Q: What does AM05 give for Si_Sn^{×} (site 2 of 4) in Sn2GeSi5 (Cm, No. 8) (48-atom supercell, referenced to the pure elements) (remark: doubtful: it includes the strain energy of another functional's geometry)?
A: The defect formation enthalpy ΔHf is -0.5 eV.

When bulk PbS0.5Se0.5 (alloy, Fm-3m) is measured, the band gap is 0.33 eV (300 K).
Q: What does HSE06@PBE give for the (010) surface of Pb2SSe (C2/m) (8.4 Å film)?
A: The computed direct gap Eg,dir is 1.736 eV.

Q: What does LDA give for the (010) C54 titanium disilicide surface (Fddd, No. 70) (thickness t = 10.2 Å)?
A: The N(E) within ~0.2 eV of EF is 0.567 states/eV per atom.

Q: What does GGA-PBE give for BaSrNiWO6 (F-43m, No. 216) (remark: doubtful: the cell and its end members may not have kept one structure)?
A: The enthalpy of mixing ΔH_mix from the Fm-3m end members Ba2NiWO6 and Sr2NiWO6 is 7.979 meV per atom.

Q: What does GGA-PBE give for Va_Ge^{×} (site 3 of 7) in Ge7Si3 (Cm, No. 8) (simulation box of 30 atoms)?
A: The mean outward relaxation of the nearest neighbours around the defect is -0.288 angstrom and the maximum displacement of a host atom from its unrelaxed position is 0.315 angstrom.

Q: What does GGA-PBEsol give for Pb_In in CuPt-type InGaAs2 (substituted fraction x = 1/7) (remark: doubtful)?
A: The energy of substitution is 1.2 eV.

Task: estimate the GGA-PBEsol result for Ge4Te3S (Pm-3m, No. 221).
Answer: compression modulus 60 GPa

Q: What does PBE+D3(BJ) give for BiSb3Se2Te3S (Cm, No. 8)?
A: The mean Te–neighbor distance (3 nearest neighbors) is 3.027 angstrom and the mean S–neighbor distance (3 nearest neighbors) is 2.916 angstrom.

Q: What does GGA-PBE give for zinc silicon nitride (R-3m, No. 166)?
A: The lowest zone-centre optic mode frequency (negative when imaginary) is 82.81 cm-1.

Q: What does r²SCAN give for a sheet of GaS?
A: The ionization potential (IP) is 6.5 eV.

Q: What does GGA-PBEsol give for CsRbKCrF6 (F-43m, No. 216)?
A: The effective mass of electrons is 2.56 m_0.

Q: What does HSE06@PBE give for Va_O^{×} in GeSiN2O (P21, No. 4) (simulation box of 30 atoms)?
A: The computed maximum gap around the Fermi energy is 4.981 eV and the computed occupied-unoccupied gap is 4.981 eV.

Task: estimate the r²SCAN result for the (100) RuNiSi2 surface (P21, No. 4) (thickness t = 4.6 Å).
Answer: average nearest-neighbor distance ⟨dNN⟩ 2.306 angstrom, film thickness (nucleus to nucleus) 3.341 angstrom and minimum nearest-neighbour distance 2.305 angstrom

Task: estimate the r²SCAN result for PdNiGe2 (Pmn21, No. 31).
Answer: volume 15 Å^3/atom

Q: What does GGA-PBEsol give for rutile vanadium(IV) oxide (P42/mnm, No. 136)?
A: The N(E) within ~0.2 eV of EF is 0.502 states/eV per atom, the spin polarization around the Fermi energy is 83.29 % and the largest local spin magnetic moment μ_spin is 0.801 Bohr magnetons.

Task: estimate the GGA-PBEsol result for Cd substituting for Ga (4-fold site) in GaAlO3 (Cm) (1 in 6).
Answer: net spin magnetic moment per cell 1 Bohr magnetons and largest local spin magnetic moment μ_spin 0.186 Bohr magnetons

Q: What does revPBE give for the (110) rock salt tantalum(IV) carbide surface (Fm-3m, No. 225) (thickness t = 15.7 Å)?
A: The N(E) within ~0.2 eV of EF is 0.336 states/eV per atom.

Task: estimate the r2SCAN+rVV10 result for Va_Te^{×} in SnMgSTe (R3m, No. 160) (28-atom supercell, referenced to the pure elements).
Answer: defect formation enthalpy ΔHf 1.7 eV

In experiments on Nb (Im-3m), the mean surface energy is 2.1 J/m² (high temperature, near melting point).
Q: What does EAM (force field) give for the (111) body-centered cubic columbium surface (thickness t = 5.7 Å)?
A: The E_surf is 2.5 J/m².

Task: estimate the GGA-PBEsol result for spinel NiIn2O4.
Answer: magnetic moment 0.3 μB per atom

Task: estimate the SevenNet-l3i5 (machine-learned potential) result for the (0001) Ru3Ga surface (P63/mmc, No. 194) (thickness t = 8.7 Å).
Answer: E_surf 1.9 J/m²

Task: estimate the HSE06@PBE result for the (010) CdZnO2 surface (Pmc21, No. 26) (thickness t = 18.2 Å).
Answer: ionization potential (IP) 6.9 eV

When the (10-10) surface of ZnO (P63mc) is measured, the ionisation energy is 7.82 eV ((10-10) face).
Q: What does HSE06@PBE give for the (10-10) wurtzite zinc monoxide surface (thickness t = 8.4 Å)?
A: The ionization potential (IP) is 7.2 eV.

Q: What does EAM (force field) give for the (110) PtNiCu2 surface (Pmm2, No. 25) (thickness t = 4.2 Å) (remark: doubtful)?
A: The E_surf is 2.1 J/m².

Q: What does GGA-PBE give for the (001) ZnBi surface (Pbca, No. 61) (thickness t = 4.1 Å)?
A: The E_surf is 0.3 J/m².

Task: estimate the r2SCAN+rVV10 result for Al substituting for Sn in SnSb2Se2Te2 (R3m) (1 in 4).
Answer: energy of substitution -0.1 eV

Task: estimate the PBEsol+D3 result for a 2D slab of cadmium dichloride (R-3m, No. 166) (1 layer thick).
Answer: ionization potential (IP) 7.9 eV

As measured, bulk Zr3Al (Pm-3m) has a band gap of 0 eV (a metal, no gap).
Q: What does GGA-PBEsol give for the (111) Zr3Al surface (Pm-3m, No. 221) (thickness t = 10.1 Å)?
A: The computed band-gap energy is 0.0 eV.

Q: What does PBE+D3 give for the (001) barium carbonate surface (Pnma, No. 62) (thickness t = 4.4 Å)?
A: The computed direct gap Eg,dir is 3.635 eV.

Measurements on Cd0.5Zn0.5S0.5Se0.5 (wurtzite, P63mc) find a band gap of 2.43 eV (film, 300 K, optical transmission).
Task: estimate the PBE+D3(BJ) result for the (11-20) CdZnSSe surface (R3m, No. 160) (thickness t = 6.0 Å).
Answer: computed band-gap energy 1.9 eV

Task: estimate the RPBE result for GaScAl2O6 (R3) (remark: doubtful: it includes the strain energy of another functional's geometry).
Answer: enthalpy of mixing ΔH_mix from the R3 end members GaAl3O6 and GaSc3O6 32.02 meV per atom

Task: estimate the GGA-PBEsol result for Nb_Pb^{×} in Pb2AlNbO6 (Pm, No. 6) (simulation box of 30 atoms) (remark: doubtful: the moment doesn't fit the electron count, so bands are partly filled on this k-mesh).
Answer: net spin magnetic moment per cell 1.84 Bohr magnetons and largest local spin magnetic moment μ_spin 0.776 Bohr magnetons